First-principles data

Crystal; Symmetry; System; measured; Method; Remark; V/N [Å^3/atom]
Cu2In3; C2/m; at p = 5 GPa; -; DFT (PBEsol); -; 18
LaBiSc2O6; P-3m1; -; -; DFT (PBEsol); -; 15
Hg4SnGeSe8; C2; +1.2% uniaxial strain along [010]; -; PET-OMAD-S (machine-learned potential); -; 27
spinel Hf3N4; -; -; Hf3N4 (I-43d): volume 10.75 Å³/atom (diffraction); PET-OMat-S+D3(BJ) (machine-learned potential); -; 13
TiW3Si8; Immm; -; -; DFT (PBE); -; 14
YAl3N4; Cmmm; (001) plane strained biaxially by +3%; -; MACE-MPA-0+D3(BJ) (machine-learned potential); -; 10
Cd2HgSTe2; Imm2; ε_[001] = +0.8%, uniaxial; -; DFT (LDA); -; 30
AgCoO2; P4/mmm; at p = 16 GPa; -; DFT (PBE); not the ground state; 10